| Formula | Symmetry | Case | Theory | Result | experiment |
|---|---|---|---|---|---|
| SrRuO3 (SRO) | I4/mcm, no. 140 | uniaxial [110] strain of +3% | PBE | volume 12.6 Å³/atom | unstrained SrRuO3 (Pnma): volume 12.08 Å³/atom (diffraction) |
| Cd4S2SeTe | P3m1 | P3m1 order with 10% unlike pairs | WC | calculated band gap 0.00 eV | - |
| HfZr3O8 | P-4m2, no. 115 | uniaxial [001] strain of +1.2% | PBE | energy relative to the unstrained cell 1.200 meV/atom; uniaxial stress, positive in tension 2.860 GPa | - |
| TaW3S6Te2 | P-6m2, no. 187 | +3% isotropic strain within the (0001) plane | LDA | calculated band gap 0.00 eV | - |
| ThCr2Si2-type LaCo2P2 | I4/mmm | spins alternating (001) planes | AM05 | net magnetic moment 0.00 μB/atom | LaCo2P2 (tetragonal, I4/mmm): saturation moment per atom 0.156 μB (magnetic measurement) |
| Al8Te2Se5S | Pm, no. 6 | +4.5% axial strain along [100] at fixed cross-section | PBE+D3(BJ) | mean electron effective mass 0.45 m_e | - |
| Co2NiAl | Fm-3m, no. 225 | P = 6 GPa | PBEsol | net magnetic moment 0.57 μB/atom | - |
| Ca2CdGe | Fmmm, no. 69 | - | PBE | volume 25.8 Å³/atom | - |
| AlSn2VO8 | I-4 | - | HSE06 | calculated smallest direct gap 2.808 eV | - |
| Zn4SnSiO8 | P2/m | - | MACE-MPA-0 (machine-learned potential) | formation energy -1.77 eV/atom | - |
| Co3NiGe4 | R3, no. 146 | fixed Co3NiSi4 cell | rSCAN | calculated band gap 0.00 eV | - |
| KLiTa2O6 | R3, no. 146 | - | revPBE | volume 13.0 Å³/atom | - |